We ran r²SCAN+rVV10 on MnP-type VS (non-spin-polarized) and found that its volume per atom is 13.4 A^3/atom. When VS (Pnma) is measured, the volume is 14.11 Å³/atom (diffraction).
We ran r²SCAN on Na1 O4 Re1 [P-43m] and found that its density is 4.58 g cm⁻³, its signed distance to the hull of all other phases (positive above) is 47 meV per atom and its cohesive energy is 5.27 eV/atom. Measurements on Na1 O4 Re1 (I41/a) find a density of 5.39 g/cm³ (298 K).
When Ga3 Gd1 Pd1 Zn1 [Cmcm] is calculated with r²SCAN+rVV10, the magnetic moment is 0.00 μ_B/atom.
When Rb1 Sb1 Se2 [P2_1/c] is calculated with r²SCAN+rVV10, the volume per atom is 32.9 A^3/atom.
We ran optB86b-vdW on Tm(OH)2Cl [P21/m] and found that its E_f is -2.25 eV/atom.
We ran r²SCAN+rVV10 on RbPbBr3 [Pnma] and found that its E_f is -1.44 eV/atom.
When ordered Cd0.5Zn0.5S [P-4m2] is calculated with r²SCAN+rVV10, the E_f is -0.86 eV/atom.
We ran r²SCAN+U on Ag1 Cd1 F16 Mo2 [P-1] and found that its magnetic moment is 0.00 μ_B/atom.